First-principles data

NiSbSe4 in P2/m by PBEsol => density 6.617 g/cm³, mean distance to the nearest neighbour 2.491 Å, lattice constant a 5.131 Å, lattice constant b 3.725 Å, lattice constant c 6.519 Å, β of the conventional cell 91.49 °
MnCoO2 in I41/amd by MACE-MPA-0 (machine-learned potential) => bulk modulus 154 GPa
cubic perovskite YAlO3 by PBE => lattice constant a 3.717 Å, density 5.298 g/cm³, mean distance to the nearest neighbour 2.013 Å; vs expt.: YAlO3 (perovskite, Pnma): density = 5.37 g/cm³ (single crystal)
rhombohedral Fe2MnNi in R-3m, #166 by PBEsol (remark: doubtful) => volume 10 Å³/atom
hexagonal ReSTe in P-6m2, #187 by r²SCAN (remark: doubtful: it includes the strain energy of another functional's geometry) => formation energy 0.0 eV/atom
monoclinic TaW3Si8 in C2/m, #12, uniaxially strained by +3% along [100], zero transverse strain by PBE => mean distance to the nearest neighbour 2.643 Å, shortest distance from W to its first shell of neighbours 2.626 Å, longest distance from W to its first shell of neighbours 2.740 Å
hexagonal W2MoReS8 in P-6m2, #187, +3% shear, axes [1-100] and [0001] by GFN1-xTB (tight binding) (remark: doubtful: it relaxed to a cell whose proportions differ from the given one's by over 8%) => density of states within about 0.4 eV of the Fermi level 0.207 states/eV per atom, energy relative to the unstrained cell 0.401 meV/atom, shear stress 0.237 GPa
L10 CuNi, uniaxial strain ∥ [100]: +2% by PBEsol => lowest optical phonon at the zone centre (negative if imaginary) 204.3 cm⁻¹
monoclinic Tl3AsSe2S in Cm, #8 by HSE06@PBE => calculated smallest direct gap 0.778 eV
hexagonal WReS2Se2 in P-6m2, #187 by LDA => formation energy -0.5 eV/atom
hexagonal LiMg4As3 in P-6m2, #187 by PET-OMAD-S (machine-learned potential) => formation energy -0.4 eV/atom
Ag2CuAl in P4/mmm, at 16 GPa by SevenNet-0 (machine-learned potential) => volume 14 Å³/atom
cubic KMnH3 in Pm-3m, #221, ferromagnetically ordered by PBE => net magnetic moment 0.8 μB/atom
tetragonal Ru2Ir3Si10 in I4/mmm, #139 by SCAN => calculated band gap 0.0 eV
orthorhombic TaNbAsP in Imm2, #44, uniaxial strain ∥ [010]: +0.8% by r²SCAN => longest distance from Ta to its first shell of neighbours 2.621 Å, mean transverse strain -0.281 %
2H-ScCuO2 in P6_3/mmc, #194, -1.2% equibiaxial strain in (10-10) by PBEsol => energy relative to the unstrained cell 3.926 meV/atom, mean in-plane stress, positive in tension -4.229 GPa
tetragonal NbWCr2N2 in P4/nmm, #129, ordered P4/nmm structure with 0% unlike-atom pairs by PET-OMat-S (machine-learned potential) => formation energy -0.4 eV/atom
tetragonal ordered Sn0.5Si0.5C in P-4m2, #115 by PBE => volume 13 Å³/atom
rhombohedral ZnCdSn2O6 in R3, #146 by PBE => hole mass (harmonic mean over directions) 2.622 m_e
orthorhombic NbV3O8 in Cmmm, #65, +6.75% shear, axes [001] and [100] by PET-OMat-S (machine-learned potential) => energy relative to the unstrained cell 15.16 meV/atom, shear stress 6.652 GPa
PbSnAs2 in R3m by PBE+D3 => formation energy 0.0 eV/atom
orthorhombic IrMoO5 in Amm2, #38, -1.6% equibiaxial strain in (001) by r²SCAN => longest distance from Ir to its first shell of neighbours 2.056 Å, strain normal to the (001) plane 0.713 %
rhombohedral AlBNAs in R3m, #160, -2.25% equibiaxial strain in (0001) by PBEsol => volume 12 Å³/atom
Ni3Sn2Bi2 in C2/m, +4.5% biaxial strain in the (001) plane by PET-OMAD-S (machine-learned potential) (remark: doubtful: the cell's symmetry or starting geometry may have kept it from a lower structure) => energy relative to the unstrained cell 24.44 meV/atom, mean in-plane stress, positive in tension 4.315 GPa
SiGe in R-3m, -1% biaxial strain in the (11-20) plane by PBE0@PBE => calculated smallest direct gap 2.039 eV
B1 KI by LDA => shear modulus (Hill average) 7.71 GPa, Young's modulus (Hill average) 19.93 GPa, elastic constant C11 40.52 GPa, elastic constant C12 3.72 GPa, elastic constant C44 3.91 GPa; vs expt.: shear modulus = 5.8 GPa (polycrystal, 298 K), Young's modulus = 15.34 GPa (NaCl structure, polycrystal, 298 K, Voigt-Reuss-Hill average of single-crystal constants, from single-crystal elastic constants), C11 = 27.1 GPa (ultrasonic pulse technique), C12 = 4.3 GPa (adiabatic), C44 = 3.7 GPa (295 K)
B1 BaS, +0.5% equibiaxial strain in (001) by PBE => hole mass (harmonic mean over directions) 0.589 m_e
orthorhombic InGa2N3 in Imm2, #44 by mBJ => calculated smallest direct gap 1.784 eV
cubic Pb2CaMoO6 in Fm-3m, #225 by PBEsol (remark: doubtful) => hole mass (harmonic mean over directions) 1.890 m_e
rhombohedral CuCrNI in R3m, #160, at 2 GPa by LDA (remark: not the ground state) => net magnetic moment 0.8 μB/atom
w-BN in P63mc, +1.5% uniaxial strain along [0001] by non-SCC DFTB (tight binding) => hole mass (harmonic mean over directions) 0.809 m_e, energy relative to the unstrained cell 2.905 meV/atom, uniaxial stress, positive in tension 9.409 GPa
trigonal CoIr2 in P-3m1, #164, +2% equibiaxial strain in (0001) by PBE => density of states within about 0.2 eV of the Fermi level 1.183 states/eV per atom, mean Fermi velocity 4.228 10⁵ m/s, spin polarisation near the Fermi level -19.68 %, largest spin moment on one atom 1.556 μB, energy relative to the unstrained cell 21.30 meV/atom, mean in-plane stress, positive in tension 12.21 GPa